Pca2₁ ZrO2 with 3.12% Ca on cation sites, compensated by vacancies on 1.56% of O sites, (111) epitaxial film, 0% biaxial strain, alloy modeled by one Zr31CaO63 SQS | DFT-r2SCAN (remark: not checked against measurements) | a lattice parameter 5.288 Å | b 5.078 Å | c-axis lattice constant 5.116 Å
cubic PRh2 in Fm-3m, No. 225 | RPBE | unit-cell parameter a 5.5757 Å [measured: a = 5.516 Å]
scandium-doped wurtzite GaN (50% of cation sites), (0001) epitaxial film, +1% biaxial strain, alloy modeled by one Ga24Sc24N48 SQS | DFT-r2SCAN (remark: not checked against measurements) | a lattice parameter 3.417 Å | c-axis lattice constant 5.048 Å
wurtzite GaN with Sr on 4.17% of the cation sites and Sn on 4.17% of the cation sites, stress-free, one quasi-random Ga44Sr2Sn2N48 cell | r2SCAN+rVV10 (remark: not checked against measurements) | a lattice parameter 3.222 Å | c-axis lattice constant 5.232 Å
Pca2₁ HfO2 with 6.25% Sr on cation sites, compensated by vacancies on 3.12% of O sites, (111) epitaxial film, +2% biaxial strain, alloy modeled by one Hf30Sr2O62 SQS | r2SCAN+rVV10 (remark: not checked against measurements; the polar phase is strongly distorted) | a lattice parameter 5.255 Å | b 5.067 Å | c-axis lattice constant 5.135 Å
h-AlN (layers fixed flat) with 16.7% In on the cation sublattice in fully substituted c-axis columns, Al40In8N48 supercell, zero stress | DFT (LDA) (remark: not checked against measurements) | a lattice parameter 3.338 Å | c-axis lattice constant 4.302 Å
layered hexagonal Al0.67Sc0.33N doped with 8.33 cat% Ga, held flat, lattice-matched in plane to wurtzite (0001), biaxially strained by +2%, one SQS supercell (Al28Sc16Ga4N48) | r2SCAN+rVV10 (remark: not checked against measurements) | a lattice parameter 3.331 Å | c-axis lattice constant 4.432 Å
gallium-doped wurtzite Al0.67Sc0.33N (16.7% of cation sites), (0001) epitaxial film, +1% biaxial strain, alloy modeled by one Al24Sc16Ga8N48 SQS | DFT (LDA) (remark: not checked against measurements) | a lattice parameter 3.282 Å | c-axis lattice constant 4.912 Å
yttrium-doped wurtzite GaN (8.33% of cation sites), (0001) epitaxial film, +3% biaxial strain, alloy modeled by one Ga44Y4N48 SQS | DFT (LDA) (remark: not checked against measurements) | a lattice parameter 3.302 Å | c-axis lattice constant 5.071 Å
lanthanum-doped wurtzite AlN (33.3% of cation sites), zero external stress, random alloy modelled by one Al32La16N48 SQS | DFT-PBEsol (remark: not checked against measurements) | a lattice parameter 3.377 Å | c-axis lattice constant 5.388 Å
rutile TiO2 with 1 Be for Ti and 1 interstitial Be in 8 formula units, lowest arrangement found, stress-free, space group P1, the ideal rutile cell's axes a ≤ b | DFT (LDA) (remark: not checked against measurements; the rutile cell is partly reconstructed) | unit cell parameter a 4.545 Å | lattice constant b 4.628 Å | c lattice parameter 2.887 Å | Vf.u. 30.36 Å³ | largest cell-angle deviation Δθ_max from 90° 0.5 deg
boron-doped wurtzite GaN (16.7% of cation sites), zero external stress, random alloy modelled by one Ga40B8N48 SQS | DFT-r2SCAN (remark: not checked against measurements) | a lattice parameter 3.076 Å | c-axis lattice constant 5.052 Å
layered hexagonal GaN doped with 8.33 cat% Sc, held flat, lattice-matched in plane to wurtzite (0001), biaxially strained by +1%, one SQS supercell (Ga44Sc4N48) | DFT (LDA) (remark: not checked against measurements) | a lattice parameter 3.212 Å | c-axis lattice constant 4.866 Å
orthorhombic (oIII, Pca2_1) Hf0.5Zr0.5O2 with 1.56% of its oxygen sites left vacant without charge compensation, zero external stress, random alloy modelled by one Hf16Zr16O63 SQS | DFT-r2SCAN (remark: not checked against measurements) | a lattice parameter 5.264 Å | b 5.052 Å | c-axis lattice constant 5.070 Å
orthorhombic PtSi | RPBE (remark: the lattice has imaginary phonons at 295 K in one or more functionals) | unit-cell parameter a 5.6894 Å | lattice constant b 3.6476 Å | c lattice constant 6.0218 Å [measured: a = 5.577 Å (diffraction, on the paper's own axes)]
wz-AlN:Ca,Zr with 4.17% Ca and 4.17% Zr as percentages of all cation sites, zero external stress, random alloy modelled by one Al44Ca2Zr2N48 SQS | DFT-PBEsol (remark: not checked against measurements) | a lattice parameter 3.164 Å | c-axis lattice constant 5.013 Å